Computed values

Zn22Cd5O27 (Imm2, orthorhombic) by PBE0 -> volume 13 Å3/atom
Ra4ZrTi2SnO12 (R-3m) by HSE06 hybrid DFT -> volume 14 Å3/atom
Y5SiS4 (I4/m) by r2SCAN meta-GGA -> volume 22 Å3/atom
RhAsSe (Pca21, orthorhombic) by r2SCAN+rVV10 -> volume 18 Å3/atom
BaSrV2O6 (P63/mmc) by r2SCAN meta-GGA -> volume 12 Å3/atom
Ti2BN (Cmcm, orthorhombic) by r2SCAN meta-GGA -> volume 10 Å3/atom
PtSrSb (P-6m2, hexagonal) by r2SCAN meta-GGA -> volume 27 Å3/atom
AlBAs2 (I-42d, tetragonal) by HSE06 hybrid DFT -> volume 18 Å3/atom
In8Ag6Cu3Eu2 (R-3m, rhombohedral) by r2SCAN meta-GGA -> volume 20 Å3/atom
SrCs2O2 (Pbcn, orthorhombic) by r2SCAN meta-GGA -> volume 27 Å3/atom
VO2 (Pbcn, orthorhombic) by r2SCAN meta-GGA -> volume 10 Å3/atom [measured: VO2 (P21/c): volume = 9.79 Å³/atom (diffraction)]
ThOSe (P4/nmm, tetragonal) by r2SCAN+rVV10 -> volume 19 Å3/atom [measured: volume = 18.88 Å³/atom (100 K, diffraction)]
HgCsBSe3 (Cmcm, orthorhombic) by HSEsol -> volume 34 Å3/atom
zinc-blende Ge0.5Si0.5 by r2SCAN+rVV10 -> volume 21 Å3/atom
Ca3YCu4O8 (I4/mmm) by r2SCAN meta-GGA -> volume 12 Å3/atom
SnIn3O6 (R3, rhombohedral) by r2SCAN+rVV10 -> volume 13 Å3/atom
ScAgBaTe3 (Pnma, orthorhombic) by r2SCAN meta-GGA -> volume 32 Å3/atom
TlSbTe2 (R-3m) by r2SCAN+rVV10 -> volume 33 Å3/atom [measured: volume = 32.93 Å³/atom (diffraction)]
La4O2NTe2F (C222, orthorhombic) by r2SCAN meta-GGA -> volume 23 Å3/atom
BiLa3O (Pm-3m, cubic) by r2SCAN+rVV10 -> volume 26 Å3/atom
MoWSe2S2 (Pmc21, orthorhombic) by r2SCAN+rVV10 -> volume 19 Å3/atom
Ga4OSe4 (P2/m, monoclinic) by r2SCAN meta-GGA -> volume 25 Å3/atom
GaLu3Se2 (Immm, orthorhombic) by r2SCAN+rVV10 -> volume 23 Å3/atom
In8Ag2Rh7 (I4/mmm, tetragonal) by r2SCAN meta-GGA -> volume 17 Å3/atom